First-principles data

[r2SCAN meta-GGA] K₂Pd₆Sb [No. 12], (100) slab: electron work function = 3.18 eV
[DFT (PBE)] Ba₂MgAl₄Si [No. 59], (001) slab: electron work function = 1.87 eV
[r2SCAN meta-GGA] RaPdZn [No. 194], (10-12) slab: electron work function = 2.65 eV
[r2SCAN+rVV10] Pb3Bi [Pm-3m], (111) surface: electron work function = 3.96 eV
[r2SCAN meta-GGA] CuAlGe [R-3m], (0001) surface: electron work function = 4.74 eV
[DFT (PBE)] LiB [No. 194], (10-10) slab: electron work function = 2.12 eV
[r2SCAN+rVV10] Hf₂Sb [No. 12], (001) slab: electron work function = 3.83 eV
[r2SCAN meta-GGA] Zr₂Ir₂Zn [No. 71], (101) slab: electron work function = 3.47 eV
[DFT (PBE)] LiTiO2 [I41/amd], (100) surface: electron work function = 2.20 eV
[r2SCAN meta-GGA] Zr₃Tc₂Ga₃B [No. 193], (11-20) slab: electron work function = 3.98 eV
[r2SCAN+rVV10] PaHfTc₂ [No. 225], (110) slab: electron work function = 4.02 eV
[DFT (PBE)] C15 LaPt₂, (110) slab: electron work function = 3.03 eV
[r2SCAN+rVV10] Y₂C electride, (0001) slab: electron work function = 4.00 eV [expt.: Y2C (R-3m): work function 2.9 eV (polycrystal, photoelectron spectroscopy)]
[r2SCAN+rVV10] CsRbPtGe [No. 11], (010) slab: electron work function = 2.13 eV
[DFT (PBE)] K₂Ni₃S₂ [No. 166], (0001) slab, non-spin-polarized: electron work function = 1.87 eV
[DFT (PBE)] γ-TiAl, (100) slab: electron work function = 4.30 eV
[DFT (PBE)] BaRh2P2 [I4/mmm], (001) surface: electron work function = 1.56 eV
[r2SCAN meta-GGA] Mg₁₀Pd₁₁Au₂ [No. 139], (001) slab: electron work function = 4.94 eV
[r2SCAN+rVV10] ThAsSe [No. 129], (001) slab: electron work function = 3.86 eV
[DFT (PBE)] NiBe [No. 221], (210) slab, non-spin-polarized: electron work function = 4.66 eV
[r2SCAN meta-GGA] LaLuCu₂ [No. 225], (110) slab: electron work function = 2.97 eV
[r2SCAN+rVV10] Au₂InGa₂Sn [No. 115], (100) slab: electron work function = 4.45 eV
[r2SCAN+rVV10] B2 ZrRh, (111) slab: electron work function = 3.36 eV
[r2SCAN meta-GGA] WB3 [P-3m1], (01-11) surface: electron work function = 5.09 eV